DFT (LDA) run on PtTe2 [P63mc], sheet, 4 layers finished: work function = 4.55 eV [observed: PtTe2 (1T, P-3m1): work function 4.65 eV (single crystal, (001) face, ultraviolet photoelectron spectroscopy)]
DFT (r2SCAN) run on Pt5GaBi [P4/mmm], Pb substituting for Bi, 1 in 4 finished: density of states within about 0.4 eV of the Fermi level = 0.387 states/eV per atom
HISS run on CaTl3 [Pm-3m], (111) surface, 22.0 Å film finished: computed band gap = 0.00 eV [observed: bulk CaTl3 (Pm-3m): band gap 0 eV (a metal, no gap)]
r²SCAN+D3(BJ)-ATM run on ordered ZrS1.5Se0.5, freestanding sheet finished: electron affinity = 5.25 eV
r²SCAN+D3(BJ) run on SnPt4Se10 (tin platinum selenide) [P-3m1], Pb_Sn center, 1 out of 4 (remark: doubtful: the average over energy may be far from the value at the Fermi level itself, and can even change the other way) finished: density of states within about 0.4 eV of the Fermi level = 0.143 states/eV per atom
BEEF-vdW run on Zr4AlN2 (zirconium aluminum nitride) [Cmcm] finished: density of states within about 0.4 eV of the Fermi level = 0.423 states/eV per atom
DFT-PBEsol run on CaTaIr [P4/nmm], (101) surface, 15.0 Å film finished: surface energy = 1.66 J/m²
DFT-PBEsol run on YRh4B4 [P42/nmc], C substituting for B, 1 in 16 finished: substitution energy = 1.73 eV